Lu2CCl2 in #166, at 3 GPa
functional: r²SCAN+D3(BJ)
remark: without LO-TO splitting
highest zone-center phonon: 575 cm⁻¹

Zn2SnPbSb4 in I-4
functional: DFT-PBEsol
remark: without LO-TO splitting
highest zone-center phonon: 201 cm⁻¹

NaZnBi in P63mc
functional: PET-OMat-S (machine-learned potential)
remark: without LO-TO splitting
highest zone-center phonon: 160 cm⁻¹

Hf3Si2 in #127, -1% biaxial strain in the (001) plane
functional: DFT-r2SCAN
remark: without LO-TO splitting
highest zone-center phonon: 434 cm⁻¹

VCo5 in #65
functional: MACE-MPA-0 (machine-learned potential)
remark: without LO-TO splitting
highest zone-center phonon: 246 cm⁻¹

VF5 in #85, at 3 GPa
functional: r²SCAN+D3(BJ)
remark: without LO-TO splitting
highest zone-center phonon: 785 cm⁻¹

LaAuAs in #156
functional: SevenNet-0 (machine-learned potential)
remark: doubtful; without LO-TO splitting
highest zone-center phonon: 150 cm⁻¹

GeSi10C in #156, -3% biaxial strain in the (0001) plane
functional: MACE-MPA-0 (machine-learned potential)
remark: without LO-TO splitting
highest zone-center phonon: 650 cm⁻¹

InGa7Se6S2 in P3m1, at 1.5 GPa
functional: rVV10
remark: without LO-TO splitting
highest zone-center phonon: 312 cm⁻¹

NiPt3 in #47, on the lattice of NiCu3
functional: DFT-r2SCAN
remark: without LO-TO splitting
highest zone-center phonon: 362 cm⁻¹

AgCuF6 in P312, +2.4% shear strain between [11-20] and [1-100]
functional: DFT-r2SCAN
remark: without LO-TO splitting
highest zone-center phonon: 490 cm⁻¹

Ni2SiO4 in #227
functional: DFT-PBEsol
remark: without LO-TO splitting
highest zone-center phonon: 793 cm⁻¹
expt.: highest zone-centre phonon = 849 cm⁻¹ (spinel, Raman)

C2BrNO in #2
functional: r²SCAN+D3(BJ)
remark: without LO-TO splitting
highest zone-center phonon: 2292 cm⁻¹

Sc3GaN4 in #139, at 2.5 GPa
functional: PET-OMat-S+D3(BJ) (machine-learned potential)
remark: without LO-TO splitting
highest zone-center phonon: 585 cm⁻¹

Sr2BeN2 in I4/mmm
functional: DFT-r2SCAN
remark: without LO-TO splitting
highest zone-center phonon: 1214 cm⁻¹

Y4RuCo in #97, on the lattice of Sc4RuCo
functional: HSE03
remark: without LO-TO splitting
highest zone-center phonon: 245 cm⁻¹

Ba2GeTe2F2 in P-4m2
functional: DFT-r2SCAN
remark: without LO-TO splitting
highest zone-center phonon: 248 cm⁻¹

YPtAuAg in #119, -0.5% uniaxial strain along [001]
functional: PET-OMat-S (machine-learned potential)
remark: without LO-TO splitting
highest zone-center phonon: 180 cm⁻¹

AuInAt4 in #82, on the lattice of AgInAt4
functional: DFT-r2SCAN
remark: without LO-TO splitting
highest zone-center phonon: 150 cm⁻¹

YWN3 in #161, -2% uniaxial strain along [11-20]
functional: DFT-r2SCAN
remark: without LO-TO splitting
highest zone-center phonon: 990 cm⁻¹

HfTiPt2W2 in #44
functional: DFT-HSE06
remark: without LO-TO splitting
highest zone-center phonon: 257 cm⁻¹

ReTiMoS6 in #156
functional: rVV10
remark: without LO-TO splitting
highest zone-center phonon: 430 cm⁻¹

Nb2W3Mo4 in #164, +1% biaxial strain in the (0001) plane
functional: PET-MAD-S 1.6 (machine-learned potential)
remark: without LO-TO splitting
highest zone-center phonon: 218 cm⁻¹

chalcopyrite CuInTe2, +1.8% shear strain between [110] and [001]
functional: CHGNet 0.3.0 (machine-learned potential)
remark: without LO-TO splitting
highest zone-center phonon: 143 cm⁻¹

TiPtS2Se2 in #164, at 4.5 GPa
functional: GFN1-xTB (tight binding)
remark: doubtful: it relaxed to a cell whose proportions differ from the given one's by over 8%; without LO-TO splitting
highest zone-center phonon: 321 cm⁻¹

SrPbFeBiO6 in #216
functional: DFT-HSE06
remark: not the ground state; doubtful; without LO-TO splitting
highest zone-center phonon: 754 cm⁻¹

CrCuTe4 in #10, -3% biaxial strain in the (100) plane
functional: MACE-MPA-0 (machine-learned potential)
remark: without LO-TO splitting
highest zone-center phonon: 213 cm⁻¹

Ga2BNP2 in Cm
functional: DFT-PBEsol
remark: without LO-TO splitting
highest zone-center phonon: 905 cm⁻¹

CdZnSeTe in #156, -4.5% biaxial strain in the (0001) plane
functional: PET-MAD-S 1.6 (machine-learned potential)
remark: without LO-TO splitting
highest zone-center phonon: 232 cm⁻¹

Sr4Zr3PbO12 in #229, on the lattice of Ba4Zr3PbO12
functional: DFT-r2SCAN
remark: without LO-TO splitting
highest zone-center phonon: 767 cm⁻¹

L12 ZrPt3 in #221, +1.5% biaxial strain in the (001) plane, other dimensions held
functional: MACE-MPA-0 (machine-learned potential)
remark: without LO-TO splitting
highest zone-center phonon: 171 cm⁻¹

LiAgGa2Te4 in I-42m
functional: DFT-r2SCAN
remark: without LO-TO splitting
highest zone-center phonon: 343 cm⁻¹